Calculated properties

| compound | space group | functional | remark | result | experiment |
|---|---|---|---|---|---|
| LaHfSbO6(2-1-12) | P312 | r²SCAN | - | γ_surf 1.13 J/m² | - |
| Pt3Si2 | Cmcm | r²SCAN | - | heat of formation -0.67 eV/atom | - |
| SrCaAg | P21/c | r²SCAN | - | calculated energy band gap 0.00 eV | - |
| ScZr2Sb | I-4 | r²SCAN | the magnetic order is undecided | maximum on-site magnetic moment 0.21 μB; net magnetization 0.07 T; magnitude of the spin polarisation of the Fermi-level density of states 28 %; energy gain of the FM state over the most stable alternative spin configuration 1 meV per magnetic atom | - |
| Rb2AgRhCl6 | P-3m1 | r²SCAN+rVV10 | - | elastic shear modulus 5 GPa; Young's modulus (Y) 14 GPa | - |
| AgCuAl2S4 | I-4 | rev-vdW-DF2 | - | total magnetic moment per atom 0.00 μ_B/atom | - |
| double perovskite Cs2AgAsCl6 | Fm-3m | r²SCAN+rVV10 | - | volume 27.7 Å³ per atom | - |
| BaCu(CO3)F2 | Pbcm | r²SCAN+U+rVV10 | - | volume 12.2 Å³ per atom | volume = 12.48 Å³/atom (diffraction) |